hcp Re (P63/mmc)
functional: r²SCAN
remark: without LO-TO splitting
ω$_{max}$(Γ): 116 cm⁻¹

ZrWTi$_2$Ge$_4$ (I$\bar{4}$m2, no. 119)
functional: PBEsol
remark: without LO-TO splitting
ω$_{max}$(Γ): 309 cm⁻¹

In2SeS (R3m)
functional: LDA
remark: without LO-TO splitting
ω$_{max}$(Γ): 273 cm⁻¹

CsCl-type IrAl
functional: optB86b-vdW
remark: without LO-TO splitting
ω$_{max}$(Γ): 286 cm⁻¹

rock-salt TaC (Fm-3m), at 2 GPa
functional: PBEsol
remark: without LO-TO splitting
ω$_{max}$(Γ): 572 cm⁻¹

LaRh$_3$B (Pm$\bar{3}$m, no. 221)
functional: PET-OMAD-S (machine-learned potential)
remark: without LO-TO splitting
ω$_{max}$(Γ): 451 cm⁻¹

NbRu$_2$Ti (Fm$\bar{3}$m, no. 225)
functional: PET-OMAD-S (machine-learned potential)
remark: without LO-TO splitting
ω$_{max}$(Γ): 238 cm⁻¹

Ti$_2$HfCN$_2$ (P3m1, no. 156)
functional: PET-OMat-S (machine-learned potential)
remark: without LO-TO splitting
ω$_{max}$(Γ): 628 cm⁻¹

Ru2Pt (P-3m1)
functional: PBEsol
remark: without LO-TO splitting
ω$_{max}$(Γ): 265 cm⁻¹

TaSiC$_2$ (R3m, no. 160)
functional: PBEsol
remark: without LO-TO splitting
ω$_{max}$(Γ): 720 cm⁻¹

ilmenite-type MgTiO$_3$
functional: PBEsol
remark: without LO-TO splitting
ω$_{max}$(Γ): 702 cm⁻¹
expt.: highest zone-centre phonon = 714 cm⁻¹ (powder, 293 K, Raman spectroscopy)

CaH$_2$ (Fm$\bar{3}$m, no. 225)
functional: PBEsol
remark: without LO-TO splitting
ω$_{max}$(Γ): 938 cm⁻¹

KZnAs (P6$_3$/mmc, no. 194)
functional: PBEsol
remark: without LO-TO splitting
ω$_{max}$(Γ): 243 cm⁻¹

half-Heusler HfNiSn (F-43m)
functional: PBE
remark: without LO-TO splitting
ω$_{max}$(Γ): 221 cm⁻¹

SnSi5 (I-4m2)
functional: GFN1-xTB (tight binding)
remark: without LO-TO splitting
ω$_{max}$(Γ): 454 cm⁻¹

InAuPdSb (P3m1, no. 156)
functional: r²SCAN
remark: without LO-TO splitting
ω$_{max}$(Γ): 177 cm⁻¹

CaCd2P2 (P-3m1)
functional: PBEsol
remark: without LO-TO splitting
ω$_{max}$(Γ): 253 cm⁻¹

Al2PAs (P3m1)
functional: PET-OMAD-S (machine-learned potential)
remark: without LO-TO splitting
ω$_{max}$(Γ): 409 cm⁻¹

MgGeN$_2$ (R$\bar{3}$m, no. 166)
functional: PBE+D3(BJ)
remark: without LO-TO splitting
ω$_{max}$(Γ): 667 cm⁻¹

Mn$_2$B (I4/mcm, no. 140)
functional: PBEsol
remark: without LO-TO splitting
ω$_{max}$(Γ): 636 cm⁻¹

ordered Mg$_{0.5}$Zn$_{0.5}$O (R$\bar{3}$m, no. 166)
functional: PBEsol
remark: without LO-TO splitting
ω$_{max}$(Γ): 535 cm⁻¹

rock salt BaSe, at 4 GPa
functional: PBEsol
remark: without LO-TO splitting
ω$_{max}$(Γ): 128 cm⁻¹
expt.: BaSe (Fm-3m) at ambient pressure: highest zone-centre phonon = 100 cm⁻¹ (infrared reflection TO mode)

CaSSe$_4$ (Cmcm, no. 63)
functional: PBEsol
remark: without LO-TO splitting
ω$_{max}$(Γ): 369 cm⁻¹

AgCuSn$_2$ (Pmm2, no. 25)
functional: PBEsol
remark: without LO-TO splitting
ω$_{max}$(Γ): 203 cm⁻¹

ordered Sc$_{0.5}$Al$_{0.5}$N (P$\bar{4}$m2, no. 115)
functional: PBEsol
remark: without LO-TO splitting
ω$_{max}$(Γ): 653 cm⁻¹

ordered Sc$_{0.75}$Ga$_{0.25}$N (I4/mmm, no. 139)
functional: PET-OMAD-S (machine-learned potential)
remark: without LO-TO splitting
ω$_{max}$(Γ): 576 cm⁻¹

ordered Hf$_{0.5}$Zr$_{0.5}$N (P4/nmm, no. 129)
functional: PBEsol
remark: without LO-TO splitting
ω$_{max}$(Γ): 532 cm⁻¹

InBN$_2$ (P$\bar{4}$m2, no. 115)
functional: PBEsol
remark: without LO-TO splitting
ω$_{max}$(Γ): 881 cm⁻¹

antifluorite Mg$_2$Sn (Fm$\bar{3}$m, no. 225), +1.5% biaxial strain in the (001) plane
functional: r²SCAN
remark: without LO-TO splitting
ω$_{max}$(Γ): 228 cm⁻¹
expt.: unstrained Mg2Sn (antifluorite, Fm-3m): highest zone-centre phonon = 221 cm⁻¹ (ceramic, 300 K, Raman spectroscopy)

shandite-type Ni$_3$Pb$_2$Se$_2$ (R$\bar{3}$m, no. 166)
functional: PET-OMAD-S (machine-learned potential)
remark: without LO-TO splitting
ω$_{max}$(Γ): 298 cm⁻¹

ordered Ta$_{0.5}$Nb$_{0.5}$W (Pmmm, no. 47)
functional: PET-OMAD-S (machine-learned potential)
remark: without LO-TO splitting
ω$_{max}$(Γ): 250 cm⁻¹

beta-brass (CuZn), +1% biaxial strain in the (111) plane
functional: SevenNet-0 (machine-learned potential)
remark: without LO-TO splitting
ω$_{max}$(Γ): 187 cm⁻¹